{"compound": "ordered Sc0.75Al0.25N", "space_group": "R-3m", "method": "GGA-PBE", "average volume per atom [Å³ per atom]": 10.8}
{"compound": "LiCuF2", "space_group": "P4/mmm", "method": "GGA-PBE", "remark": "doubtful", "N(E) within ~0.2 eV of EF [states/eV per atom]": 0.167}
{"compound": "wurtzite AlN", "space_group": "P63mc", "system": "(0001) plane strained biaxially by -1.5%, remaining dimensions unchanged", "method": "GGA-PBE", "average nearest-neighbor distance ⟨dNN⟩ [angstrom]": 1.880, "shortest center-to-vertex distance in the N coordination polyhedron [angstrom]": 1.880, "longest N–neighbour distance in the first coordination sphere [angstrom]": 1.900}
{"compound": "YHg", "space_group": "Pm-3m", "method": "DFT-LDA", "calculated band gap Eg [eV]": 0.00}
{"compound": "TiO2", "space_group": "Fd-3m", "system": "+3% biaxial strain in the (001) plane", "experiment": "unstrained TiO2 (P42/mnm): volume = 10.38 Å³/atom (diffraction)", "method": "GGA-PBE", "average volume per atom [Å³ per atom]": 25.0}
{"compound": "4H-SiC", "space_group": "P63mc", "system": "[0001] axis strained uniaxially by +1%", "experiment": "unstrained SiC (4H, P63mc): static permittivity = 9.7 (300 K)", "method": "GGA-PBEsol", "static relative permittivity": 10.6}
{"compound": "ordered Ga0.2Al0.8As", "space_group": "Imm2", "method": "SCAN", "remark": "doubtful: it includes the strain energy of another functional's geometry", "formation energy from the elements [eV atom⁻¹]": -0.56}
{"compound": "Sr2RuTaO6", "space_group": "P4/mmm", "system": "(001) plane strained biaxially by +1.6%, remaining dimensions unchanged", "method": "SCAN", "N(E) within ~0.2 eV of EF [states/eV per atom]": 0.206, "spin polarization near the Fermi level [%]": -84.50, "largest on-site spin moment [Bohr magnetons]": 0.774}